chalcopyrite GaP0.5As0.5 by GFN1-xTB (tight binding) → V/N 23 Å³ per atom
C54 TiSi2 (Fddd), under an applied pressure of 4 GPa by PET-OMAD-S (machine-learned potential) → V/N 13 Å³ per atom; vs lab value: TiSi2 (Fddd) at ambient pressure: volume 14.14 Å³/atom (diffraction)